Computed values

When triclinic ordered SrPb<sub>2</sub>O<sub>2</sub>Br<sub>1.5</sub>Cl<sub>0.5</sub> [P1, #1] is calculated with LDA, the V/N is 23.3 Å³/atom.

When hexagonal CaPtO<sub>3</sub> [P6<sub>3</sub>22, #182] is calculated with GGA-PBEsol, the V/N is 13.6 Å³/atom. In experiments on CaPtO3 (Cmcm), the volume is 11.40 Å³/atom (diffraction).